According to MACE-MPA-0 (machine-learned potential), strontium carbide-II has a shear modulus (Hill average) of 18.92 GPa and a Young's modulus (Hill average) of 50.86 GPa.
According to PET-OMat-S (machine-learned potential), InGaNSb (P3m1) has a shear modulus (Hill average) of 18.02 GPa, a Young's modulus (Hill average) of 49.38 GPa, an elastic constant C11 of 90.41 GPa, an elastic constant C12 of 56.99 GPa, an elastic constant C13 of 39.65 GPa and an elastic constant C33 of 116.1 GPa.
At the PET-OMat-S (machine-learned potential) level, ZrWN2 (Imm2) shows a shear modulus (Hill average) of 193.6 GPa, a Young's modulus (Hill average) of 475.4 GPa, a Poisson's ratio (Hill average) of 0.228, a longitudinal speed of sound in a polycrystal of 6.998 km/s, a transverse speed of sound in a polycrystal of 4.154 km/s and an elastic Debye temperature of 611.8 K.
According to MACE-MPA-0 (machine-learned potential), O6 Sr2 Ti1 Zn1 (P4/mmm, tetragonal) has a shear modulus (Hill average) of 52.47 GPa, a Young's modulus (Hill average) of 137.2 GPa, an elastic constant C11 of 182.4 GPa, an elastic constant C12 of 84.48 GPa, an elastic constant C13 of 75.41 GPa and an elastic constant C33 of 237.6 GPa.
According to MACE-MPA-0 (machine-learned potential), CoInSn2 (P-6m2) has a shear modulus (Hill average) of 20.96 GPa, a Young's modulus (Hill average) of 56.36 GPa, an elastic constant C11 of 93.46 GPa, an elastic constant C12 of 53.01 GPa, an elastic constant C13 of 46.40 GPa and an elastic constant C33 of 72.57 GPa.
At the SevenNet-l3i5 (machine-learned potential) level, TiCo2Al (P4/mmm) shows a shear modulus (Hill average) of 58.67 GPa, a Young's modulus (Hill average) of 159.8 GPa, an elastic constant C11 of 272.7 GPa, an elastic constant C12 of 131.9 GPa, an elastic constant C13 of 170.5 GPa and an elastic constant C33 of 239.1 GPa.
According to EAM (force field), CoCu (P-6m2) has a shear modulus (Hill average) of 60.99 GPa, a Young's modulus (Hill average) of 159.9 GPa, an elastic constant C11 of 236.3 GPa, an elastic constant C12 of 120.5 GPa, an elastic constant C13 of 71.93 GPa and an elastic constant C33 of 267.8 GPa.
According to PBEsol, ordered ZnSe₀.₅S₀.₅ (P4̄m2, tetragonal) has a shear modulus (Hill average) of 31.33 GPa, a Young's modulus (Hill average) of 82.14 GPa, an elastic constant C11 of 122.9 GPa, an elastic constant C12 of 34.89 GPa and an elastic constant C13 of 59.43 GPa.
At the PET-OMat-S (machine-learned potential) level, FePdB2 (Amm2) shows a shear modulus (Hill average) of 89.30 GPa and a Young's modulus (Hill average) of 236.1 GPa.
At the PBE level, wurtzite magnesium oxide shows a shear modulus (Hill average) of 46.88 GPa, a Young's modulus (Hill average) of 123.4 GPa, an elastic constant C11 of 187.1 GPa, an elastic constant C12 of 92.71 GPa and an elastic constant C13 of 86.39 GPa. Experimentally, MgO (cubic, Fm-3m) has a shear modulus of 130.3 GPa and a Young's modulus of 320 GPa.
At the PBEsol level, lithium bismuthate (R3̄c, rhombohedral) (with the lattice vectors of LiNbO₃) shows a shear modulus (Hill average) of 69.47 GPa, a Young's modulus (Hill average) of 186.6 GPa, an elastic constant C11 of 313.1 GPa, an elastic constant C12 of 172.2 GPa and an elastic constant C13 of 153.4 GPa.
At the SevenNet-0 (machine-learned potential) level, SnTa3CGe3 (Cm) (remark: doubtful: it relaxed to a cell whose proportions differ from the given one's by over 8%) shows a shear modulus (Hill average) of 25.46 GPa, a Young's modulus (Hill average) of 69.42 GPa, a Poisson's ratio (Hill average) of 0.363, a longitudinal speed of sound in a polycrystal of 3.323 km/s, a transverse speed of sound in a polycrystal of 1.539 km/s and an elastic Debye temperature of 199.9 K.
According to PBEsol, lanthanum platinum bismuthide (F4̄3m, cubic) (with the lattice vectors of DyPtBi) has a shear modulus (Hill average) of 46.26 GPa, a Young's modulus (Hill average) of 124.3 GPa, an elastic constant C11 of 216.1 GPa, an elastic constant C12 of 91.19 GPa, an elastic constant C44 of 37.79 GPa and a Poisson's ratio (Hill average) of 0.344.
At the PET-OMAD-S (machine-learned potential) level, tantalum nitride (P6̄m2, hexagonal) (with the lattice vectors of WN) shows a shear modulus (Hill average) of 239.8 GPa, a Young's modulus (Hill average) of 598.8 GPa, an elastic constant C11 of 719.6 GPa, an elastic constant C12 of 264.6 GPa, an elastic constant C13 of 192.4 GPa and an elastic constant C33 of 833.1 GPa. In the lab, unstrained TaN (hcp) shows a Young's modulus of 575.6 GPa.
According to PET-OMAD-S+D3(BJ) (machine-learned potential), cubic strontium titanate has a shear modulus (Hill average) of 119.7 GPa, a Young's modulus (Hill average) of 295.3 GPa, an elastic constant C11 of 355.8 GPa, an elastic constant C12 of 99.72 GPa and an elastic constant C44 of 114.4 GPa. Experiment gives it a shear modulus of 116.8 GPa, a Young's modulus of 285 GPa, a C11 of 318.1 GPa (cubic, single crystal), a C12 of 102 GPa (single crystal) and a C44 of 123.6 GPa (single crystal, 293 K, ultrasonic).
According to PET-OMAD-S (machine-learned potential), Nb1 W4 (R3̄m, rhombohedral) has a shear modulus (Hill average) of 103.3 GPa, a Young's modulus (Hill average) of 274.2 GPa, an elastic constant C11 of 402.5 GPa, an elastic constant C12 of 195.6 GPa, an elastic constant C13 of 197.1 GPa and an elastic constant C33 of 400.2 GPa.
At the PBEsol level, rocksalt gallium nitride shows a shear modulus (Hill average) of 153.6 GPa, a Young's modulus (Hill average) of 377.4 GPa, an elastic constant C11 of 355.1 GPa, an elastic constant C12 of 170.1 GPa and an elastic constant C44 of 215.7 GPa. Experiment gives GaN (P63mc) a shear modulus of 120 GPa (isotropic average) and a Young's modulus of 295 GPa (nanoindentation).
At the SevenNet-0 (machine-learned potential) level, ordered TiTe₀.₂₅Se₀.₇₅ (P6̄m2, hexagonal) shows a shear modulus (Hill average) of 44.65 GPa, a Young's modulus (Hill average) of 114.2 GPa, an elastic constant C11 of 111.8 GPa, an elastic constant C12 of 46.20 GPa, an elastic constant C13 of 84.19 GPa and an elastic constant C33 of 191.3 GPa.
According to PBE, CdSc2O4 (Fd-3m) (on the lattice of CdIn2O4) has a shear modulus (Hill average) of 56.20 GPa, a Young's modulus (Hill average) of 141.2 GPa, an elastic constant C11 of 149.7 GPa, an elastic constant C12 of 69.97 GPa and an elastic constant C44 of 70.75 GPa.
According to PET-MAD-S 1.6 (machine-learned potential), As1 H1 Li4 (I4₁/a, tetragonal) has a shear modulus (Hill average) of 15.01 GPa, a Young's modulus (Hill average) of 38.08 GPa, an elastic constant C11 of 37.69 GPa, an elastic constant C12 of 21.01 GPa, an elastic constant C13 of 15.84 GPa and an elastic constant C33 of 72.33 GPa.
According to MACE-MPA-0 (machine-learned potential), ordered W₀.₇₅Mo₀.₂₅C (Imm2, orthorhombic) has a shear modulus (Hill average) of 227.7 GPa, a Young's modulus (Hill average) of 586.1 GPa, a Poisson's ratio (Hill average) of 0.287, a longitudinal speed of sound in a polycrystal of 7.359 km/s, a transverse speed of sound in a polycrystal of 4.021 km/s and an elastic Debye temperature of 614.5 K.
At the SevenNet-l3i5 (machine-learned potential) level, InAl4P5 (R3m) shows a shear modulus (Hill average) of 38.28 GPa, a Young's modulus (Hill average) of 98.03 GPa, an elastic constant C11 of 131.7 GPa, an elastic constant C12 of 47.49 GPa, an elastic constant C13 of 39.51 GPa and an elastic constant C33 of 153.6 GPa.
According to SevenNet-0 (machine-learned potential), Al1 Ca1 La1 O6 Ti1 (F4̄3m, cubic) has a shear modulus (Hill average) of 99.92 GPa, a Young's modulus (Hill average) of 253.6 GPa, an elastic constant C11 of 304.9 GPa, an elastic constant C12 of 122.0 GPa, an elastic constant C44 of 106.0 GPa and a Poisson's ratio (Hill average) of 0.269.
At the PET-MAD-S 1.6 (machine-learned potential) level, ordered W₀.₂₅Mo₀.₇₅N (P2/m, monoclinic) shows a shear modulus (Hill average) of 167.6 GPa and a Young's modulus (Hill average) of 425.2 GPa.
At the MACE-MPA-0 (machine-learned potential) level, Cd1 Hg2 S3 (Imm2, orthorhombic) shows a shear modulus (Hill average) of 15.01 GPa, a Young's modulus (Hill average) of 40.88 GPa, a Poisson's ratio (Hill average) of 0.362, a longitudinal speed of sound in a polycrystal of 3.322 km/s, a transverse speed of sound in a polycrystal of 1.545 km/s and an elastic Debye temperature of 173.0 K.
According to MEAM (force field), chromium (Im3̄m, cubic) has a shear modulus (Hill average) of 124.3 GPa, a Young's modulus (Hill average) of 306.6 GPa, an elastic constant C11 of 344.1 GPa, an elastic constant C12 of 115.1 GPa, an elastic constant C44 of 131.3 GPa and a Poisson's ratio (Hill average) of 0.233. Experimentally, Cr (Im-3m) has a shear modulus of 115 GPa (polycrystal, 298 K), a Young's modulus of 278.1 GPa (300 K), a C11 of 346 GPa (single crystal), a C12 of 66 GPa (single crystal), a C44 of 99 GPa (bcc, 298 K) and a Poisson's ratio of 0.21 (polycrystal, 295 K).
According to SevenNet-l3i5 (machine-learned potential), iron (Fm3̄m, cubic) has a shear modulus (Hill average) of 68.88 GPa, a Young's modulus (Hill average) of 174.2 GPa, an elastic constant C11 of 139.9 GPa, an elastic constant C12 of 115.0 GPa, an elastic constant C44 of 174.4 GPa and a Poisson's ratio (Hill average) of 0.264. Experiment gives Fe (Im-3m) a Young's modulus of 211.4 GPa (293 K, soft) and a Poisson's ratio of 0.293 (293 K). Experiment gives Fe (bcc, Im-3m) a shear modulus of 81 GPa.
According to PET-OMAD-S (machine-learned potential), ordered Ta₀.₅Nb₀.₅As₀.₅P₀.₅ (Cm, monoclinic) has a shear modulus (Hill average) of 92.24 GPa and a Young's modulus (Hill average) of 235.8 GPa.
At the MACE-MPA-0 (machine-learned potential) level, C1 N1 Nb1 Ta1 (Pmm2, orthorhombic) shows a shear modulus (Hill average) of 116.2 GPa, a Young's modulus (Hill average) of 311.2 GPa, a Poisson's ratio (Hill average) of 0.340, a longitudinal speed of sound in a polycrystal of 6.591 km/s, a transverse speed of sound in a polycrystal of 3.246 km/s and an elastic Debye temperature of 483.6 K.
At the SevenNet-l3i5 (machine-learned potential) level, Ge6 Si5 Zr1 (Cm, monoclinic) shows a shear modulus (Hill average) of 25.01 GPa, a Young's modulus (Hill average) of 66.61 GPa, a Poisson's ratio (Hill average) of 0.332, a longitudinal speed of sound in a polycrystal of 4.822 km/s, a transverse speed of sound in a polycrystal of 2.421 km/s and an elastic Debye temperature of 290.1 K.
At the PET-MAD-S 1.6 (machine-learned potential) level, Al1 Se4 Ta4 Te4 (F4̄3m, cubic) shows a shear modulus (Hill average) of 16.97 GPa, a Young's modulus (Hill average) of 46.13 GPa, an elastic constant C11 of 69.83 GPa, an elastic constant C12 of 47.15 GPa, an elastic constant C44 of 22.22 GPa and a Poisson's ratio (Hill average) of 0.359.
According to SevenNet-l3i5 (machine-learned potential), Ge1 Ir1 Pt1 Si1 (Pm, monoclinic) has a shear modulus (Hill average) of 32.94 GPa and a Young's modulus (Hill average) of 92.56 GPa.